DFT results

Crystal, Symmetry, experiment, Method, Volume [Å³/atom]
PtB, P63/mmc, volume 9.91 Å³/atom (diffraction), DFT (PBEsol), 10.8